Computed values

Formula  Space group  Functional  Computed band gap [eV]  observed
CsGeIBr2  Amm2, orthorhombic  r2SCAN+rVV10  0.81  -
NaHSe  P63mc  r2SCAN  2.93  -
HfSe2  R-3m  DD-r2SCANH with spin-orbit coupling  1.12  HfSe2 (P-3m1): band gap = 1.31 eV (20 K, transmittance and thermoreflectance)
K2NiP2  Cmcm, orthorhombic  r2SCAN  0.72  -
RbLaS2  R-3m, rhombohedral  HSE06  3.47  RbLaS2 (R-3m): band gap = 3.84 eV (doped, band edge in photoluminescence excitation)
NbO2  P21/c, monoclinic  HSE06  1.16  NbO2 (I41/a): band gap = 0.88 eV
LiMgSb  Pnma, orthorhombic  DD-RSH-CAM with spin-orbit coupling  1.19  -
melilite-type Y2Be2SiO7  -  G0W0 with spin-orbit coupling  8.01  -
PbBrCl  Pmn21, orthorhombic  r2SCAN  3.41  -
Li4InI5  I4/m, tetragonal  HSE06  2.59  -
ZrCuSiP  P4/nmm, tetragonal  r2SCAN+rVV10  0.00  -
monoclinic GaAlO3  C2/m  HSE06  5.14  GaAlO3 (alloy, R-3c): band gap = 6.45 eV (film, XPS energy-loss onset)
LiGeBr3  P1, triclinic  HSE06  3.02  -
brannerite-type ZnV2O6  C2/m  PBEsol  2.24  band gap = 2.09 eV (powder, diffuse reflectance)
NbSe3  P21/m  r2SCAN+rVV10  0.00  -
Cs2Au2Cl5  P-1, triclinic  rev-vdW-DF2  0.00  -